B1 NbC: theory against experiment

C11. Experiment gives 620 GPa (rock salt, single crystal). Calculations give 718.8 GPa with PBEsol, 676.6 GPa with r2SCAN, 675.9 GPa with r2SCAN+SOC, 662.5 GPa with PBE, 625 GPa with rVV10, 722.7 GPa with HSE06, 711 GPa with MS2, 658 GPa with BEEF-vdW, 694.5 GPa with vdW-DF-cx, 755 GPa with PBE0, 652.4 GPa with SevenNet-l3i5 (machine-learned potential), 535.1 GPa with PET-OMAD-S (machine-learned potential), 653 GPa with LAK and 495.4 GPa with PET-MAD-S 1.6 (machine-learned potential).

Volume. Measurements give 11.16 Å³/atom (diffraction). Calculations give 11.03 Å³/atom with HSE06, 11.25 Å³/atom with r2SCAN+SOC, 11.16 Å³/atom with OFR2, 11.44 Å³/atom with optB88-vdW, 11.41 Å³/atom with MACE-MPA-0 (machine-learned potential), 11.13 Å³/atom with r2SCAN+D3(BJ), 11.41 Å³/atom with MACE-MPA-0 (a learned potential that was trained on PBE), at its own relaxed structure and not DFT's, 11.48 Å³/atom with LAK, 11 Å³/atom with PBEsol, 11.03 Å³/atom with PBE0, 11.4 Å³/atom with RPBE, 11.19 Å³/atom with MS-PBEl, 10.92 Å³/atom with SOGGA and 11.25 Å³/atom with r2SCAN.

Bulk modulus. Experiment gives 307 GPa (initial value from lattice parameter compression, shock-based marker pressure scale, high-pressure X-ray diffraction), 320 GPa (298 K, isothermal) and 300 GPa (room-temperature experiment of Brown et al. 1966). Calculations give 334 GPa with PBE0, 297.9 GPa with revPBE, 317 GPa with r2SCAN+D4, 312.5 GPa with r2SCAN+SOC, 301.9 GPa with PBE, 335 GPa with LDA, 311 GPa with the RPA on the bulk modulus (on r2SCAN's orbitals), 321.9 GPa with PBEsol, 324 GPa with revPBE+D3, 312.6 GPa with r2SCAN, 332.1 GPa with HSE06, 290 GPa with RPBE, 296.9 GPa with SevenNet-l3i5 (machine-learned potential) and 315 GPa with SCAN.